Task: estimate the DFT-LDA result for LaTiPt2Zn [I-4m2, no. 119].
Answer: density of electronic states g(E) within roughly 0.2 eV on either side of the Fermi level 1.055 states/eV per atom

Task: estimate the DFT-LDA result for TaNbMo4 [P-3m1].
Answer: V/N 15.7 Å^3/atom

Task: estimate the r2SCAN meta-GGA result for Na2CaHfTe4 [P2/m] (-0.8% biaxial strain in the (001) plane).
Answer: wavenumber of the lowest-lying optical phonon at the Brillouin zone centre (negative if imaginary) 49.14 cm-1

Task: estimate the r2SCAN-L result for GaIn3As4 [P2/m, no. 10] (6 GPa).
Answer: calculated bandgap 0.00 eV
As measured, In0.75Ga0.25As (alloy, F-43m) at ambient pressure has a band gap of 0.57 eV (12 K, band-to-band photoluminescence peak).

Q: What does DFT (PBEsol) give for Na2SnGeTe4 [Fmm2, no. 42]?
A: The calculated bandgap is 0.20 eV.

Task: estimate the PET-OMat-S (machine-learned potential) result for BIn3N3P [Amm2].
Answer: V/N 15.1 Å^3/atom

Task: estimate the SevenNet-l3i5 (machine-learned potential) result for Rh3Ag2Sb [P-3m1].
Answer: V/N 16.5 Å^3/atom

Task: estimate the HISS result for Cs3K3TeS2Se3 [R3, no. 146].
Answer: V/N 40.3 Å^3/atom

Task: estimate the r2SCAN meta-GGA result for CsRbCd2P2 [P4mm, no. 99] (remark: without LO-TO splitting).
Answer: maximum zone-center phonon frequency (no LO-TO splitting) 245 cm-1

Q: What does DFT-LDA give for RhPdZnAl [P4mm]?
A: The heat of formation is -0.79 eV atom⁻¹.

Task: estimate the MACE-MPA-0 (machine-learned potential) result for BaPtZn2 [R-3m, no. 166].
Answer: G_Hill 14.87 GPa, Young's modulus (Voigt–Reuss–Hill average) 40.48 GPa, C11 113.3 GPa, C12 52.54 GPa, C13 18.60 GPa and C33 63.81 GPa

Task: estimate the HSE06 hybrid DFT result for Fe2BiSbO8 [Immm, no. 71].
Answer: calculated direct band gap 2.260 eV and max. atomic spin moment ms 4.200 Bohr magnetons

Task: estimate the TM result for Pd4Ga [Cmmm, no. 65] (at the lattice parameters of Pd4Si).
Answer: density of electronic states g(E) within roughly 0.2 eV on either side of the Fermi level 0.526 states/eV per atom

Task: estimate the GW (G₀W₀@PBE) result for Ga5B3P8 [R3m, no. 160].
Answer: calculated direct band gap 1.747 eV

Task: estimate the DFT (PBEsol) result for Ga2Al2N3Sb [Cmm2, no. 35] (remark: without LO-TO splitting).
Answer: maximum zone-center phonon frequency (no LO-TO splitting) 542 cm-1

Task: estimate the HSE06 hybrid DFT result for RbPt2Se3 [R-3m, no. 166].
Answer: calculated direct band gap 1.794 eV

Q: What does PET-OMAD-S (machine-learned potential) give for SrAl2P2 [P6_3/mmc, no. 194]?
A: The heat of formation is -0.73 eV atom⁻¹.

Q: What does r2SCAN meta-GGA give for CaCd3Al [I4mm, no. 107] (2 GPa)?
A: The calculated bandgap is 0.00 eV.

Task: estimate the SCAN+rVV10 result for BaMgAl2Si [Imm2, no. 44].
Answer: density of electronic states g(E) within roughly 0.2 eV on either side of the Fermi level 0.259 states/eV per atom

Q: What does MS-PBEl give for Pt5AlGe [P4/mmm, no. 123]?
A: The density of electronic states g(E) within roughly 0.2 eV on either side of the Fermi level is 0.430 states/eV per atom.

Q: What does AM05 give for InGa2Al2N5 [R3m]?
A: The average electron effective mass is 0.19 m₀.

Q: What does PET-OMat-S (machine-learned potential) give for L12 NbRu3 [Pm-3m] (-2.4% biaxial strain in the (111) plane, other dimensions held)?
A: The ΔE vs. the undeformed cell is 35.54 meV/atom and the average in-plane stress (σxx + σyy)/2 (tensile > 0) is -17.14 GPa.

Q: What does DFT (PBEsol) give for Ni2AuAl [P4/mmm]?
A: The wavenumber of the lowest-lying optical phonon at the Brillouin zone centre (negative if imaginary) is 126.5 cm-1.

Task: estimate the optB88-vdW result for Sc2Ni2Ge [Immm] (remark: doubtful: it includes the strain energy of another functional's geometry).
Answer: heat of formation -0.68 eV atom⁻¹